Calculated properties

Formula  Symmetry  Functional  Volume per atom [Å3/atom]  experiment
hexagonal Y3NiPd2Al3  P-6, #174  DFT (PBE)  19.5  -
rhombohedral ordered Si0.5Ge0.25Sn0.25  R3m, #160  PET-MAD-S 1.6 (machine-learned potential)  24.4  -
trigonal HfTi2Si3C6  P31m, #157  DFT (PBE)  12.2  -
Mo3FeCo2B3  Amm2  MACE-MPA-0 (machine-learned potential)  10.2  -
monoclinic La2SO6  C2/c, #15  DFT (PBEsol)  13.5  -
monoclinic PdTa2S3Se3  Cm, #8  PBE+D3(BJ)  20.0  -
rhombohedral Bi2Se3  R-3m  PET-OMAD-S+D3(BJ) (machine-learned potential)  26.6  volume 28.38 Å³/atom (diffraction)
rock-salt MgS  Fm-3m  DFT (PBEsol)  17.4  volume 17.61 Å³/atom (diffraction)
monoclinic ordered W0.5Mo0.5Se2  C2/m, #12  PET-OMAD-S+D3(BJ) (machine-learned potential)  18.7  -
monoclinic sulfur (S)  C2, #5  PBE+D3(BJ)  23.8  S (Fddd): volume 25.76 Å³/atom (298 K, diffraction)
Cd4Hg2SSe5  P1  Stillinger-Weber (force field)  27.3  -
HfTaSi  Ima2  SevenNet-l3i5 (machine-learned potential)  17.4  -